Calculated properties

Within PET-OMat-S (machine-learned potential), TaNbNi₈Al₂ (P4̄m2) is found to have a volume of 12.4 Å³/atom.
Within MACE-MPA-0+D3(BJ) (machine-learned potential), Ag₂CdP₂S₆ (C2/c) is found to have a volume of 21.3 Å³/atom.
Ta6Ir5Ru3Al2 (I4mm) was studied in DFT-PBEsol, where its volume equals 15.0 Å³/atom.
Within DFT-PBEsol, CaLaCuTe₃ (P2₁/m) is found to have a volume of 30.4 Å³/atom.
In experiments on CeSiO4 (I41/amd), the volume is 12.49 Å³/atom (diffraction). zircon-type CeSiO₄ was studied in DFT-r2SCAN, where its volume equals 12.7 Å³/atom.
Within DFT-PBEsol, Sc₂Ga₃AlN₆ (Cmmm) is found to have a volume of 10.0 Å³/atom.
Within DFT-HSE06, NbMo₂ (Fd3̄m) is found to have a volume of 16.9 Å³/atom.
NbV2C2 (R-3m) was studied in SevenNet-0 (machine-learned potential), where its volume equals 11.3 Å³/atom.
Measurements on PdCu4 (P42/m) find a volume of 12.44 Å³/atom (diffraction). PdCu₄ (C2/m) was studied in DFT-PBEsol (remark: doubtful: it relaxed to a cell whose proportions differ from the given one's by over 8%), where its volume equals 12.0 Å³/atom.
Within DFT-r2SCAN, YCuSTe (P2₁/c) is found to have a volume of 21.7 Å³/atom.
Zr₄CoAg (P4/mcc) was studied in r2SCAN+rVV10, where its volume equals 19.6 Å³/atom.
Hf₂Ta₂Se₂TeS₅ (Cm) was studied in r2SCAN+rVV10, where its volume equals 22.8 Å³/atom.